First-principles data

| Crystal | Space group | Case | Functional | Remark | Result | expt. |
|---|---|---|---|---|---|---|
| CaO6Pb2Pt | No. 65 | at 7.5 GPa | PET-OMat-S (machine-learned potential) | without LO-TO splitting | ω_max(Γ) 631 cm⁻¹ | - |
| SrZnAsH | P3m1 | - | DFT (LDA) | - | volume 17.3 A^3/atom | - |
| Rb2ThSnS4 | P2/m | - | r2SCAN+SOC | - | electron effective mass 0.85 mₑ | - |
| Hf2Lu2O7 | No. 12 | fixed La2Hf2O7 cell | MACE-MPA-0 (machine-learned potential) | without LO-TO splitting | ω_max(Γ) 678 cm⁻¹ | - |
| F4LiRh | No. 65 | +1.2% uniaxial deformation along [010] | PET-MAD-S 1.6 (machine-learned potential) | - | volume 11.2 A^3/atom | - |
| Cs2CoS2F | P-3m1 | +2.25% uniaxial strain along [0001] | r2SCAN+rVV10 | - | volume 22.0 A^3/atom | - |
| La2Pd2PNO2 | P4mm | - | SevenNet-0 (machine-learned potential) | doubtful: it relaxed to a cell whose proportions differ from the given one's by over 8%; without LO-TO splitting | ω_max(Γ) 456 cm⁻¹ | - |
| NbCu2 | I4/mmm | on the lattice of NbPt2 | DFT-r2SCAN | - | mean nearest-neighbor separation 2.721 Å; average distance from the Cu site to its 10 nearest neighbors 2.783 Å | - |
| SrAl3Si | I4mm | - | DFT-r2SCAN | - | volume 21.2 A^3/atom | - |
| Cs2P2SO5 | Imm2 | +2% biaxial strain in the (001) plane, other dimensions held | DFT (LDA) | - | elastic strain energy 2.543 meV atom⁻¹; direction-averaged in-plane stress σip (positive for tension) 0.906 GPa | - |
| OsSi2 | No. 225 | fixed FeSi2 cell | DFT-r2SCAN | without LO-TO splitting | ω_max(Γ) 421 cm⁻¹ | - |
| Nb2PdSi2 | No. 71 | - | DFT-HSE06 | - | Debye temperature derived from elastic moduli 514.5 K | - |
| TiHf2O6 | P-31m | - | DFT-HSE06 | - | calculated smallest direct gap 3.815 eV | - |
| AgInNa2Se2 | No. 187 | - | DFT-r2SCAN | - | volume 23.8 A^3/atom | - |
| CsN4RbV2 | No. 216 | - | SevenNet-0 (machine-learned potential) | - | formation energy per atom -0.80 eV atom⁻¹ | - |
| GdInO3 | R-3c | - | PBEsol+SOC | - | calculated energy gap 2.63 eV | - |
| B2Ga2InP5 | No. 160 | at 1.5 GPa | DFT-PBEsol | - | volume 17.2 A^3/atom | - |
| CuAu-type CuInS2 | - | - | BEEF-vdW | - | Hill shear modulus 24.30 GPa; Young's modulus (Voigt–Reuss–Hill average) 64.26 GPa; elastic stiffness constant C11 103.5 GPa; elastic stiffness constant C12 29.23 GPa; elastic stiffness constant C13 49.50 GPa; elastic stiffness constant C33 78.34 GPa | - |
| C2NNbTa2 | No. 8 | - | DFT-PBEsol | - | formation energy per atom -0.63 eV atom⁻¹ | - |
| fluorite-type CoSi2 | Fm-3m | - | LAK | - | volume 12.7 A^3/atom | volume 12.87 Å³/atom (diffraction) |
| BaSI | Immm | - | evGW0@PBEsol | - | calculated smallest direct gap 4.269 eV | - |
| Sc2AgSn | Fm-3m | on the lattice of Y2AgSn | DFT (LDA) | - | near-Fermi-level density of states (DOS, window half-width ≈ 0.2 eV) 1.205 states/eV per atom; mean Fermi velocity ⟨vF⟩ 1.806 10⁵ m/s | - |
| CuPtZr4 | No. 65 | - | DFT-HSE06 | - | lowest ω_opt(Γ) (< 0 if imaginary) 59.96 cm⁻¹ | - |
| K3RbBeAs2 | R3m | - | r2SCAN+D3(BJ) | - | electron effective mass 0.29 mₑ | - |
| NaLa2TaO6 | P21/c | +1.5% shear strain between [010] and [100] | DFT-HSE06 | - | calculated energy gap 5.74 eV | - |
| Li3AgCl4 | I-42m | - | DFT-r2SCAN | without LO-TO splitting | ω_max(Γ) 376 cm⁻¹ | - |
| InAlPAs | Pmm2 | +0.75% uniaxial strain along [001] | GW (G0W0@HSE06) | - | calculated energy gap 1.88 eV | - |
| 3R-S2W | No. 160 | -2.4% [1-100] uniaxial strain, lateral dimensions fixed | optB88-vdW | without LO-TO splitting | ω_max(Γ) 431 cm⁻¹ | unstrained S2W (P63/mmc): highest zone-centre phonon 438.3 cm⁻¹ (powder, 300 K, infrared reflectance) |
| BeS3Zn2 | No. 156 | - | DFT-PBEsol | - | calculated energy gap 2.75 eV | - |
| Pb4S2SeTe | No. 121 | - | DFT-PBEsol | doubtful: the gap is so narrow that the bands may be crossed or inverted | calculated smallest direct gap 0.501 eV | - |
| CoNi4Pd | No. 156 | +2.4% uniaxial deformation along [11-20] | DFT (LDA) | - | magnetization M 0.73 μ_B/atom | - |
| SeTeW | No. 12 | -3% (100) biaxial strain | optB88-vdW | - | near-Fermi-level density of states (DOS, window half-width ≈ 0.2 eV) 0.299 states/eV per atom; elastic strain energy 26.30 meV atom⁻¹; direction-averaged in-plane stress σip (positive for tension) -5.766 GPa | - |